| Crystal | Space group | System | Method | Remark | Result | experimental value |
|---|---|---|---|---|---|---|
| TiNbAlC(112̄0) surface | #186 | film 6.2 angstroms in thickness | GGA-PBE | - | average DOS within approximately ±0.2 eV of the Fermi level 0.699 states/eV per atom | - |
| CsZnBr3 | P63/mmc | - | GGA-PBEsol | - | single-crystal elastic constant C44 2.74 GPa; Poisson's ratio (Hill) 0.315; polycrystalline longitudinal sound velocity 2.260 km s⁻¹; transverse sound velocity vt of the polycrystalline aggregate 1.174 km s⁻¹; θD^el 124.8 K | - |
| Ti2Te2P | R-3m | sheet, 1 layer | rev-vdW-DF2 | - | work function φ 5.12 eV | - |
| TiGeO₄(0 1 0) surface | #65 | film 12.9 angstroms in thickness | PW91 | - | IP 7.78 eV | - |
| GeSiO₄(0 0 1) surface | #14 | film 7.0 angstroms in thickness | HSE06@PBE | - | calculated energy band gap 4.83 eV | - |
| α-SrSi₂ | - | substitutional barium on the strontium site, sublattice concentration 1/16 | optB88-vdW | - | calculated E_LUMO − E_HOMO 0.000 eV | - |
| BiInAsSb(112̄0) surface | #160 | film 8.2 angstroms in thickness | GGA-PBEsol | - | work function φ 4.07 eV | - |
| Pd₂HgCoO₄(1 0 0) surface | #12 | film 5.9 angstroms in thickness | GGA-PBE | doubtful: it includes the strain energy of another functional's geometry | surface energy per unit area 1.42 J/m² | - |
| Ba2NaOsO6 | Fm-3m | Cs substituting for Ba, 1 in 8 | vdW-DF-C09 | doubtful: it includes the strain energy of another functional's geometry | substitution energy E_sub 3.07 eV | - |
| Li₂AgSn(1 1 0) surface | #225 | film 4.6 angstroms in thickness | PET-OMat-S (machine-learned potential) | - | surface energy per unit area 0.50 J/m² | - |
| PtCu₄ | #166 | - | MEAM (force field) | - | bulk elastic modulus 167 GPa | - |
| Mo₄Se₅STe₂ | - | 2D sheet | HSE | doubtful: it includes the strain energy of another functional's geometry | enthalpy of mixing from the two-dimensional end members Mo₂S₃Te and Mo₂Se₃Te of the same structure type 1.545 meV per atom | - |
| polar corundum GaFeO₃ | - | - | PET-OMat-S (machine-learned potential) | not the ground state; doubtful: the cell and its end members may not have kept one structure | excess enthalpy over a mechanical mixture of R3̄c Fe₂O₃ and R3̄c Ga₂O₃ 0.009 meV per atom | - |
| ScSbSe₂Te | #160 | 2D sheet, 1L | PBE+D3(BJ) | - | mean distance to the closest neighbouring atom 2.766 Å; thickness d from the bottommost to the topmost atom 6.791 Å; a-axis lattice constant 4.022 Å | - |
| rhombohedral SbI₃ | - | 2D sheet, 3 monolayers | PBE+D3(BJ) | doubtful: the result may have an error that comes from the set-up or the analysis | me* 0.37 m₀ | - |
| TaWSi4 | F222 | - | GGA-PBEsol | - | calculated energy band gap 0.00 eV | - |
| MgZn2O3 | Imm2 | (010) surface, 14.7 Å film | HSE | - | calculated minimum direct band gap 3.218 eV | MgZn2O3 (alloy, P63mc): band gap = 3.99 eV (film, optical transmission) |
| ZrO2 | P42/nmc | (100) surface, 7.1 Å film | HSE06@PBE | - | EA 1.60 eV | ZrO2 (phase not stated): electron affinity = 2.5 eV |
| MgIn(1 1 0) surface | #123 | film 6.9 angstroms in thickness | GGA-PBEsol | doubtful: it includes the strain energy of another functional's geometry | surface energy per unit area 0.71 J/m² | - |
| MgZnSe2 | R3m | Ag substituting for Zn, 1 in 7 | GGA-PBE | - | a-axis lattice constant 4.155 Å; c-axis lattice parameter 20.47 Å; mean distance between the dopant and its 4 nearest neighbours 2.649 Å; ΔV/V (per-atom volumes) 1.039 % | - |
| calcite-type SrCO₃ | - | - | GGA-PBEsol | - | crystallographic density Dx 3.430 g/cm3; mean distance to the closest neighbouring atom 1.538 Å; a-axis lattice constant 5.206 Å; c-axis lattice parameter 18.27 Å; mean interatomic distance between strontium and its 6 nearest neighbouring atoms 2.507 Å | SrCO3 (Pnma): density = 3.7 g/cm³ (288 to 298 K) |
| CoNiSi2 | Pmc21 | - | GGA-PBEsol | - | formation energy per atom -0.63 eV atom⁻¹ | - |
| pyrite IrS₂ | - | substitutional ruthenium on the iridium site, sublattice concentration 1/8 | GGA-PBE | doubtful | average DOS within approximately ±0.4 eV of the Fermi level 0.652 states/eV per atom | - |
| hexagonal Na3P | P63/mmc | (0001) surface, 13.3 Å film | GGA-PBE | - | calculated energy band gap 0.47 eV | - |